Computed values

crystal  space group  system  theory  remark  result  expt.
NaBiNb2O6  #225  -  LAK  -  calculated bandgap 0.00 eV  -
ordered W0.25Mo0.75N  #164  -  PET-OMat-S (machine-learned potential)  -  C44 211.4 GPa  -
Ge3Si  P3m1  -  PET-OMAD-S (machine-learned potential)  without LO-TO splitting  highest phonon wavenumber at q = 0 (without LO–TO splitting) 386 1/cm  -
ordered AlP0.5As0.5  #198  -  PET-OMAD-S (machine-learned potential)  -  formation energy -0.37 eV/atom  -
MoNiCuAl  #47  biaxial ε∥ = +1%, (001) plane  AM05  -  density of states within about 0.2 eV of the Fermi energy 1.068 states/eV per atom; ⟨vF⟩ 2.495 10⁵ m/s  -
tin dioxide (SnO2)  #227  -  DFT-r2SCAN  doubtful  calculated bandgap 2.40 eV  SnO2 (tetragonal, P42/mnm): band gap = 3.6 eV
SnSiGe2  P3m1  +2% biaxial strain in the (0001) plane  GFN1-xTB (tight binding)  without LO-TO splitting  highest phonon wavenumber at q = 0 (without LO–TO splitting) 295 1/cm  -
YLuSi2O7  #5  +0.8% [001] uniaxial strain  TPSS  -  volume per atom 12.8 Å³/atom  -
TaCoAl  Cmmm  -  MACE-MPA-0 (machine-learned potential)  -  formation energy -0.20 eV/atom  -
beta-CoGa  -  -  DFT-PBEsol  -  volume per atom 11.4 Å³/atom  volume = 11.92 Å³/atom (diffraction)
InBNP  P-6m2  on the lattice of GaBNP  rev-vdW-DF2  -  average nearest-neighbor distance ⟨dNN⟩ 2.023 Å; average In-site bond length (3 nearest neighbors) 2.023 Å  -
GaAlAsSb  #156  biaxial ε∥ = +2%, (0001) plane  PBE+D4  -  calculated minimum direct energy gap 0.154 eV  -
Hf2ZrTiSi4  #6  ε_biax = +1.6% in the (010) plane, all other strains zero  DFT-r2SCAN  -  density of states within about 0.2 eV of the Fermi energy 0.251 states/eV per atom; elastic strain energy 9.333 meV/atom; direction-averaged in-plane stress σip (positive for tension) 5.475 GPa  -
NaBiO2  C2/c  -0.75% uniaxial strain along [001]  PBE+D4  -  calculated minimum direct energy gap 0.895 eV  -
4H-barium manganite  -  -  PET-OMat-S (machine-learned potential)  not the ground state  volume per atom 13.4 Å³/atom  BaMnO3 (R-3m): volume = 12.93 Å³/atom (diffraction)
ordered Hf0.5Ti0.5O2  #7  +3.6% [010] uniaxial strain  DFT-PBE  -  volume per atom 11.1 Å³/atom  -
Hf2ZrCN2  #139  ε_biax = -2.4% in the (001) plane, all other strains zero  DFT-PBE  -  average nearest-neighbor distance ⟨dNN⟩ 2.241 Å; d_min(C–first shell) 2.239 Å; distance from carbon to the furthest atom in its first coordination sphere 2.259 Å  -
cubic strontium titanate  -  -0.5% [001] uniaxial strain  DFT-PBEsol  -  wavenumber of the lowest-lying optical phonon at the Brillouin zone centre (negative if imaginary) -76.78 1/cm; one-third of the trace of the high-frequency dielectric tensor 6.352  unstrained SrTiO3 (perovskite, Pm-3m): electronic permittivity = 5.2
Rb2PtC2  P-3m1  -  optB88-vdW  -  volume per atom 26.5 Å³/atom  volume = 26.08 Å³/atom (diffraction)
rock-salt lead sulfide  -  +2.4% [001] uniaxial strain, lateral dimensions fixed  revPBE  -  calculated minimum direct energy gap 0.747 eV  unstrained PbS (rocksalt, Fm-3m): smallest direct gap = 0.41 eV (300 K, direct)
YMnCo  Imma  -2% biaxial strain in the (001) plane  DFT-PBEsol  -  distance from cobalt to the furthest atom in its first coordination sphere 2.938 Å; out-of-plane strain normal to (001) 2.382 %  -
molybdenum (Mo)  -  -  DFT-r2SCAN  -  density of states within about 0.2 eV of the Fermi energy 0.564 states/eV per atom; ⟨vF⟩ 8.337 10⁵ m/s; shear modulus (VRH average) 126.9 GPa; VRH Young's modulus 329.5 GPa; C11 493.4 GPa; C12 162.2 GPa  shear modulus = 122.9 GPa (300 K, Hill average from single-crystal stiffnesses), Young's modulus = 317 GPa (bcc, 293 K), C11 = 465 GPa (body-centered cubic, quoted earlier experiment), C12 = 172.4 GPa (single crystal, 298 K, adiabatic)
InAl2BN4  Pm  -  DFT-PBE  -  volume per atom 10.7 Å³/atom  -
Cs2RbBiF6  #225  biaxial ε∥ = -0.8%, (001) plane  DFT-PBE  -  volume per atom 24.5 Å³/atom  unstrained Cs2RbBiF6 (Fm-3m): volume = 22.96 Å³/atom (diffraction)